Simulation summary

DFT-PBEsol run on LaBi2FeO6 [No. 146] finished: volume = 14.7 Å³/atom
r²SCAN+rVV10 run on η-Hf3N2, biaxially strained by +2% in the (0001) plane finished: electronic DOS in a window of about ±0.2 eV centered on the Fermi energy = 0.247 states/eV per atom
SCAN run on V2IrNiSi2 [No. 160] finished: electronic DOS in a window of about ±0.2 eV centered on the Fermi energy = 0.582 states/eV per atom, spin polarisation near the Fermi level = 99.10 %, largest atomic spin magnetic moment = 1.060 μB
DFT-r2SCAN run on Heusler TiFe2Sn [Fm-3m], -0.8% biaxial strain in the (001) plane finished: volume = 13.3 Å³/atom [experiment: unstrained TiFe2Sn (Fm-3m): volume = 14.01 Å³/atom (diffraction)]
PET-MAD-S 1.6 (machine-learned potential) run on In4AsN3 [P-43m] finished: volume = 18.3 Å³/atom
PET-OMAD-S+D3(BJ) (machine-learned potential) run on ordered InTe0.5Se0.5 [No. 160] finished: bulk modulus B0 = 33 GPa
DFT-r2SCAN run on low-cristobalite aluminium phosphate finished: density = 2.292 g/cc, mean nearest-neighbour (NN) spacing = 1.559 Å, length of lattice vector a = 7.102 Å, lattice parameter b = 7.112 Å, cell parameter along the c axis = 6.998 Å, shortest Al nearest-neighbor distance = 1.736 Å [experiment: density = 2.28 g/cm³ (orthorhombic (pseudotetragonal), calculated from X-ray cell), a = 7.103, b = 7.096, c = 7.011 Å (orthorhombic alpha-cristobalite type, C2221 setting, powder XRD, on the paper's own axes)]
DFT-PBE run on CaCdAsBr [No. 25] finished: εs = 9.9